- WSeTe, freestanding sheet: r2SCAN+D3(BJ) (remark: without LO-TO splitting) highest phonon wavenumber at q = 0 (without LO–TO splitting) 284 cm-1
- LaBiGa$_{2}$O$_{6}$ (No. 123): PBE0@PBE theoretical minimum direct band gap 4.898 eV
- antiperovskite Sc$_{3}$InC: GGA-PBE (remark: doubtful) average DOS within approximately ±0.2 eV of the Fermi level 0.151 states/eV per atom
- germanium disulphide (No. 72), ε$_{biax}$ = -1.2% in the (001) plane: r2SCAN+D3(BJ) volume 25.2 Å³/atom [lab value: unstrained GeS2 (I-42d): volume 22.88 Å³/atom (diffraction)]